Zr₂CuAsP (P3m1), at 10 GPa by HSE → calculated energy band gap 0.00 eV
SiC (P3m1), +2.25% [112̄0]/[0001] shear strain by LDA (VWN) → calculated energy band gap 1.56 eV [observed: unstrained SiC (8-layer polytype, P63mc): band gap 2.8 eV (optical)]